{"compound": "Li2MnN2", "space_group": "No. 164", "method": "r²SCAN, averaged at 300 K", "mean hole mass [mₑ]": 3.33}
{"compound": "Ga3Te4Cl", "space_group": "Cm", "method": "r²SCAN+rVV10", "density [g/cm³]": 5.04, "energy above competing phases [meV/atom]": 14, "cohesive energy [eV/atom]": 3.11}
{"compound": "Ag2PtBr6", "space_group": "No. 162", "method": "r²SCAN+rVV10", "density-of-states mass of the electrons [mₑ]": 3.38, "electron mass in the lightest direction [mₑ]": 0.52, "electron mass in the heaviest direction [mₑ]": 1.41, "electrons' distance to the next band at their edge [eV]": 0.20, "density-of-states mass of the holes [mₑ]": 1.27, "hole mass in the lightest direction [mₑ]": 0.73}
{"compound": "Pd4PtInP", "space_group": "No. 123", "method": "DFT (r2SCAN)", "density [g/cm³]": 11.68, "energy above competing phases [meV/atom]": -1, "cohesive energy [eV/atom]": 4.57, "states at Fermi level [per eV per atom]": 0.16}
{"compound": "RbMg2Ta3O10", "space_group": "P4/mmm", "method": "hybrid DFT (HSE06)", "calculated band gap [eV]": 2.98}
{"compound": "Ga2S3", "space_group": "No. 166", "observed": "Ga2S3 (monoclinic, Cc): band gap = 3.05 eV (single crystal, 300 K, thermoreflectance)", "method": "hybrid DFT (HSE06)", "calculated band gap [eV]": 1.04}
{"compound": "Na3Al(PO4)2", "space_group": "No. 146", "method": "DFT-PBEsol", "net magnetic moment [μB/atom]": 0.00}
{"compound": "Hf(TeO3)2", "space_group": "No. 143", "method": "DFT (LDA)", "formation energy [eV/atom]": -2.08}
{"compound": "LaNiSb3", "space_group": "I4mm", "method": "DFT (r2SCAN)", "formation energy [eV/atom]": -0.49}
{"compound": "BaGeO3", "space_group": "P-1", "system": "gap: HSE06, wavelength: 589, thickness: 500", "method": "r²SCAN+rVV10 with independent particles and HSE06's gap, where absorption reaches 1 per μm", "remark": "0.31 eV above the gap", "photon energy at which absorption reaches 1 per μm [eV]": 5.49}
{"compound": "Th2Ge", "space_group": "No. 140", "method": "DFT (r2SCAN)", "formation energy [eV/atom]": -0.64}
{"compound": "Ba3TiAu4", "space_group": "No. 217", "method": "DFT-PBEsol", "net magnetic moment [μB/atom]": 0.00}
{"compound": "RhTe6Cl3", "space_group": "No. 167", "method": "evGW0 from r²SCAN", "least direct gap by evGW0 [eV]": 2.16}
{"compound": "CaInN", "space_group": "No. 129", "method": "r²SCAN+rVV10, from the optical spectrum", "plasma energy of the free electrons [eV]": 4.77}
{"compound": "Fe3Pd", "space_group": "No. 225", "system": "double counting: fixed, kelvin: 600", "method": "PBEsol+DMFT at 600 K with a fixed double counting, paramagnetic", "paramagnet's gap by DMFT [eV]": 0.0, "paramagnet's largest lasting local moment along one axis by DMFT [μB]": 2.5, "largest instantaneous local moment along one axis by DMFT [μB]": 2.77}
{"compound": "NaMg2Pt2", "space_group": "No. 139", "method": "DFT (r2SCAN)", "volume [Å³/atom]": 20.4}
{"compound": "Y2O2S", "space_group": "No. 194", "method": "DFT (r2SCAN)", "net magnetic moment [μB/atom]": 0.00}
{"compound": "InSn2Br5", "space_group": "No. 140", "method": "DFT (r2SCAN)", "mean electron effective mass [m_e]": 0.46}
{"compound": "KH2Cl3", "space_group": "No. 59", "method": "r²SCAN+rVV10", "volume [Å³/atom]": 22.5}
{"compound": "Ir3CuZn2Al2", "space_group": "P4/mmm", "method": "DFT (r2SCAN)", "density [g/cm³]": 13.01, "energy above competing phases [meV/atom]": 23, "cohesive energy [eV/atom]": 5.06, "states at Fermi level [per eV per atom]": 0.16}
{"compound": "Li2TiWO6", "space_group": "No. 146", "method": "DFT-PBEsol", "electronic permittivity": 5.78, "lowest optical vibration at Γ [cm⁻¹]": 152, "highest vibration at Γ, with the longitudinal shift [cm⁻¹]": 906, "mean frequency of the polar vibrations [cm⁻¹]": 191}
{"compound": "ThSe3", "space_group": "No. 11", "method": "r²SCAN+rVV10", "lowest optical vibration [cm⁻¹]": 44, "highest vibration at Γ, with the longitudinal shift [cm⁻¹]": 288, "total width of the hyperbolic ranges [cm⁻¹]": 47, "lowest polar vibration [cm⁻¹]": 45}
{"compound": "Li2Al3O4N", "space_group": "No. 166", "method": "DFT (r2SCAN)", "formation energy [eV/atom]": -2.66}
{"compound": "K3Sc2V3O12", "space_group": "No. 15", "method": "DFT (r2SCAN)", "volume [Å³/atom]": 14.3}